DFT results

Q: What does r²SCAN+D4, with HSE06's ε∞ give for perovskite rubidium manganese fluoride in Pm-3m?
A: The ε(0) is 7.9.
Measurements on it find a static permittivity of 7.1 (single crystal, infrared reflectivity at room temperature).